{"compound": "trigonal BaSr2MgSi2O8", "space_group": "#164", "method": "r²SCAN", "pressure dependence ∂ν_i/∂P of the highest-frequency vibration [cm-1/GPa]": 5.7, "Grüneisen parameter γ_i of the highest-wavenumber mode": 0.62, "lowest mode Grüneisen parameter γ_i, excluding modes below 50 cm-1": 0.36, "bulk modulus (K) [GPa]": 110}
{"compound": "hexagonal HfNiAl", "space_group": "#189", "method": "r²SCAN", "pressure dependence ∂ν_i/∂P of the highest-frequency vibration [cm-1/GPa]": 3.4, "Grüneisen parameter γ_i of the highest-wavenumber mode": 1.59, "lowest mode Grüneisen parameter γ_i, excluding modes below 50 cm-1": 1.11, "bulk modulus (K) [GPa]": 157}
{"compound": "hexagonal MoRu3", "space_group": "#194", "method": "r²SCAN", "pressure dependence ∂ν_i/∂P of the highest-frequency vibration [cm-1/GPa]": 2.0, "Grüneisen parameter γ_i of the highest-wavenumber mode": 2.69, "lowest mode Grüneisen parameter γ_i, excluding modes below 50 cm-1": 2.0, "bulk modulus (K) [GPa]": 319}
{"compound": "tetragonal CaCu4P2", "space_group": "#136", "method": "r²SCAN", "pressure dependence ∂ν_i/∂P of the highest-frequency vibration [cm-1/GPa]": 4.4, "Grüneisen parameter γ_i of the highest-wavenumber mode": 1.62, "lowest mode Grüneisen parameter γ_i, excluding modes below 50 cm-1": 1.14, "bulk modulus (K) [GPa]": 115}
{"compound": "hexagonal LaGaBi2", "space_group": "#191", "method": "r²SCAN+rVV10", "pressure dependence ∂ν_i/∂P of the highest-frequency vibration [cm-1/GPa]": 6.2, "Grüneisen parameter γ_i of the highest-wavenumber mode": 1.44, "lowest mode Grüneisen parameter γ_i, excluding modes below 50 cm-1": 1.0, "bulk modulus (K) [GPa]": 59}
{"compound": "half-Heusler VCoSn", "method": "r²SCAN", "pressure dependence ∂ν_i/∂P of the highest-frequency vibration [cm-1/GPa]": 2.9, "Grüneisen parameter γ_i of the highest-wavenumber mode": 1.79, "lowest mode Grüneisen parameter γ_i, excluding modes below 50 cm-1": 1.79, "bulk modulus (K) [GPa]": 163}
{"compound": "Sc4Ir7Si6", "space_group": "Im-3m", "method": "r²SCAN", "pressure dependence ∂ν_i/∂P of the highest-frequency vibration [cm-1/GPa]": 3.7, "Grüneisen parameter γ_i of the highest-wavenumber mode": 1.87, "lowest mode Grüneisen parameter γ_i, excluding modes below 50 cm-1": 1.26, "bulk modulus (K) [GPa]": 203}
{"compound": "triclinic SrMo2(PO4)3", "space_group": "#2", "method": "r²SCAN+U", "pressure dependence ∂ν_i/∂P of the highest-frequency vibration [cm-1/GPa]": -0.6, "Grüneisen parameter γ_i of the highest-wavenumber mode": -0.03, "bulk modulus (K) [GPa]": 51}
{"compound": "åkermanite (dicalcium magnesium disilicate)", "method": "r²SCAN", "pressure dependence ∂ν_i/∂P of the highest-frequency vibration [cm-1/GPa]": 7.4, "Grüneisen parameter γ_i of the highest-wavenumber mode": 0.70, "lowest mode Grüneisen parameter γ_i, excluding modes below 50 cm-1": 0.11, "bulk modulus (K) [GPa]": 97, "measured": "bulk modulus = 93.5 GPa (powder, synchrotron X-ray diffraction)"}
{"compound": "cubic Sr4Ir6O19", "space_group": "#197", "method": "r²SCAN", "pressure dependence ∂ν_i/∂P of the highest-frequency vibration [cm-1/GPa]": 5.4, "Grüneisen parameter γ_i of the highest-wavenumber mode": 0.85, "bulk modulus (K) [GPa]": 113}
{"compound": "trigonal thallium aluminum molybdate (TlAlMo2O8)", "space_group": "#164", "method": "r²SCAN", "pressure dependence ∂ν_i/∂P of the highest-frequency vibration [cm-1/GPa]": 6.9, "Grüneisen parameter γ_i of the highest-wavenumber mode": 0.24, "lowest mode Grüneisen parameter γ_i, excluding modes below 50 cm-1": -0.5, "bulk modulus (K) [GPa]": 35}
{"compound": "orthorhombic Cu2ZnSnSe2S2", "space_group": "#42", "method": "r²SCAN", "pressure dependence ∂ν_i/∂P of the highest-frequency vibration [cm-1/GPa]": 6.7, "Grüneisen parameter γ_i of the highest-wavenumber mode": 1.49, "lowest mode Grüneisen parameter γ_i, excluding modes below 50 cm-1": -1.4, "bulk modulus (K) [GPa]": 70}
{"compound": "titanium nitride (TiN)", "method": "r²SCAN", "pressure dependence ∂ν_i/∂P of the highest-frequency vibration [cm-1/GPa]": 3.7, "Grüneisen parameter γ_i of the highest-wavenumber mode": 2.10, "lowest mode Grüneisen parameter γ_i, excluding modes below 50 cm-1": 2.1, "bulk modulus (K) [GPa]": 296, "measured": "bulk modulus = 325 GPa (cubic)"}
{"compound": "AgIn3As2Se2", "space_group": "P-4m2", "method": "r²SCAN+rVV10", "pressure dependence ∂ν_i/∂P of the highest-frequency vibration [cm-1/GPa]": 4.5, "Grüneisen parameter γ_i of the highest-wavenumber mode": 1.12, "lowest mode Grüneisen parameter γ_i, excluding modes below 50 cm-1": -1.6, "bulk modulus (K) [GPa]": 57}
{"compound": "hexagonal gallium phosphide", "method": "r²SCAN", "pressure dependence ∂ν_i/∂P of the highest-frequency vibration [cm-1/GPa]": 5.4, "Grüneisen parameter γ_i of the highest-wavenumber mode": 1.26, "lowest mode Grüneisen parameter γ_i, excluding modes below 50 cm-1": -1.0, "bulk modulus (K) [GPa]": 87, "measured": "GaP (F-43m): bulk modulus = 91.43 GPa"}
{"compound": "WMo", "space_group": "Fd-3m", "method": "r²SCAN", "pressure dependence ∂ν_i/∂P of the highest-frequency vibration [cm-1/GPa]": 1.4, "Grüneisen parameter γ_i of the highest-wavenumber mode": 1.89, "lowest mode Grüneisen parameter γ_i, excluding modes below 50 cm-1": 1.69, "bulk modulus (K) [GPa]": 295}